Calculated properties

## IrGe2 (Fm-3m), Si substituting for Ge, 1 in 16
r²SCAN+SOC results
energy of substitution: -0.37 eV

## WO2 (Fm-3m), (111) surface, 14.1 Å film
PBEsol results
calculated band gap: 0.00 eV

## Hf2TiSnTe8 (P2/m, No. 10)
vdW-DF-cx results
mean density of states in a window of roughly ±0.4 eV centred on E_F: 0.400 states/eV per atom

## BaLaAgS3 (Cmcm, No. 63), Bi_S (5-fold site), 1/18 substitution
r²SCAN+D3(BJ)-ATM results
energy of substitution: 3.53 eV

## CuMnSnSe4 (Imma), neutral Ne interstitial, 28-atom cell
PBEsol+DMFT results
max. long-lived d moment (PM state): 4.227 μB
largest instantaneous d-shell moment m_inst: 4.303 μB

## MoRu7 (P-6m2, No. 187)
PBEsol results
bulk modulus B_0: 335 GPa

## CrB-type YSi
r2SCAN results
a: 4.282 Å
b-axis lattice constant: 10.57 Å
unit-cell edge length c: 3.840 Å
expt.: a = 4.26, b = 10.53, c = 3.83 Å (orthorhombic Cmcm, 300 K, powder XRD, on the paper's own axes)

## Hf5IrGa2 (Fmmm, No. 69), V_Ir[0], 32-atom host supercell
r2SCAN results
mean density of states in a window of roughly ±0.4 eV centred on E_F: 0.874 states/eV per atom

## Zr2TiAl (Fm-3m)
TM results
total magnetic moment per atom: 0.55 Bohr magnetons per atom

## FeAl6Ge2 (P-62m, No. 189)
v2-sregTM results
calculated band gap: 0.00 eV

## Au2CuSn3 (C2/m)
r2SCAN results
volume: 21.5 Å^3/atom

## Ag3Zn4Al4 (P-1), neutral Ag vacancy (next to 2 Ag, 5 Al and 5 Zn), 33-atom cell
r²SCAN+rVV10 results
mean density of states in a window of roughly ±0.4 eV centred on E_F: 0.298 states/eV per atom